Calculations on tetragonal perovskite BaO3Ti (-1.5% biaxial strain in the (001) plane) with rigid-ion Morse (force field) (remark: doubtful) yield an E_strained − E_unstrained of 4.004 meV atom⁻¹ and a half-trace of the in-plane stress tensor (compression negative) of -3.386 GPa. Calculations on N2SiZn [P3m1, No. 156] (+2% biaxial strain in the (11-20) plane) with DFT-PBE (remark: without LO-TO splitting) yield an ω_max(Γ) of 957 1/cm. With DFT-PBE, we obtain for TiSiC2 [P63mc] (-4.5% uniaxial strain along [1-100], other dimensions held) a lowest Γ-point phonon frequency excluding acoustic modes (imaginary reported as negative) of 80.21 1/cm. Calculations on Ga4InSb5 [I-4m2, No. 119] with DFT-r2SCAN yield a theoretical min. direct gap of 0.198 eV. Calculations on GePt2Si [Pmma, No. 51] with DFT-PBE yield an electronic density of states near the Fermi level (within about 0.2 eV) of 0.185 states/eV per atom. With DFT-PBE, we obtain for Na3HfF8 [Cmcm] (remark: doubtful) a b-axis lattice constant of 14.47 angstrom and an average distance from the Hf site to its 6 nearest neighbors of 2.023 angstrom. With Stillinger-Weber (force field), we obtain for CdHgSe3Zn [P3m1, No. 156] a cell volume per atom of 26.0 Å³ per atom. Calculations on w-BN (+0.8% biaxial strain in the (11-20) plane) with vdW-DF-cx yield a theoretical min. direct gap of 8.223 eV. Experimentally, BN (hexagonal layered, P63/mmc) has a smallest direct gap of 6.36 eV (film, 300 K, photocurrent excitation spectroscopy). Calculations on NbNiPt [Imm2, No. 44] (on the lattice of VPtNi) with DFT-PBE yield an electronic density of states near the Fermi level (within about 0.2 eV) of 0.594 states/eV per atom and a mean Fermi velocity ⟨v_F⟩ of 5.193 10⁵ m/s. With PBE+D3(BJ), we obtain for I2NaO8Rb [R3m, No. 160] (remark: doubtful) a directionally averaged hole effective mass (harmonic mean) of 3.194 m₀. With revTPSS, we obtain for Ge4Si3Ta [P-43m, No. 215] a cell volume per atom of 22.7 Å³ per atom. Calculations on Si5Sn [P3m1, No. 156] with DFT-PBEsol yield a Hill shear modulus of 46.46 GPa, a modulus of elasticity (Hill average) of 116.6 GPa, an elastic stiffness constant C11 of 142.6 GPa, an elastic stiffness constant C12 of 51.02 GPa, an elastic stiffness constant C13 of 39.35 GPa and an elastic stiffness constant C33 of 167.6 GPa. With DFT (LDA), we obtain for Ge3N8Sn3 [P-6, No. 174] (remark: doubtful) a directionally averaged hole effective mass (harmonic mean) of 2.248 m₀. Calculations on Cd6Se5Te [R3, No. 146] (+3% uniaxial strain along [0001]) with PBE0@PBE yield a theoretical band gap of 1.98 eV. Calculations on fluorite-type CoSi2 [Fm-3m, No. 225] (-1.6% biaxial strain in the (001) plane) with vdW-DF2 (remark: without LO-TO splitting) yield an ω_max(Γ) of 309 1/cm. With DFT-PBEsol, we obtain for Bi2TaSbO8 [Cm] (+0.75% biaxial strain in the (010) plane) a longest O–X distance (X = first-shell neighbor) of 2.389 angstrom and an out-of-plane strain normal to (010) of -0.187 %.